Computed values

With r2SCAN, we obtain for D019 Rh$_3$Mo a mass per unit volume of 12.00 g/cc, a ΔE vs. competing phases of -45 meV per atom, a cohesive energy E$_c$ of 5.75 eV per atom and a Fermi-level density of states of 0.84 per eV per atom.
Calculations on NdAg6As (Cmcm) (no spin) with r2SCAN yield a V/N of 19 Å³/atom.
With r²SCAN+U, we obtain for TiO$_2$-II (Pbcn) (spin-restricted) a ΔH$_f$ of -3.3 eV per atom. In the lab, TiO2 (rutile, P42/mnm) shows a formation enthalpy of -944 kJ/mol (298 K).
Calculations on Li$_2$CN$_2$ (I4/mmm) with r2SCAN yield a V/N of 12 Å³/atom. In the lab, it shows a volume of 11.78 Å³/atom (diffraction).
Calculations on fergusonite TaYO$_4$ (C2/c) with r2SCAN yield a magnetic moment per atom of 0.0 μ_B/atom.
With PBE, we obtain for Pt$_5$Sc$_3$ (P6$_3$/mmc) a ΔH$_f$ of -0.8 eV per atom.
Calculations on NiLaSi (I4$_1$md) with r2SCAN yield a ΔH$_f$ of -0.7 eV per atom.
With r²SCAN+rVV10, at 300 K with vibrations, we obtain for RhBa$_3$Li (P6$_3$/mmc) a phonon-corrected volume V at 300 K from the r2SCAN meta-GGA of 43.27 Å³/atom.
With r2SCAN, we obtain for AgMgO2 (I4/mcm) a ΔH$_f$ of -1.4 eV per atom.
Calculations on LiEu2CuSb2 (P-3m1) with r2SCAN yield a V/N of 25 Å³/atom.
Calculations on NbCaBaKO$_5$ (P4/nmm) with r2SCAN yield a ΔH$_f$ of -2.8 eV per atom.
With r2SCAN, we obtain for Zr2PtIn8 (P4/mmm) a shear elastic modulus of 21.9 GPa and an elastic modulus of 61 GPa.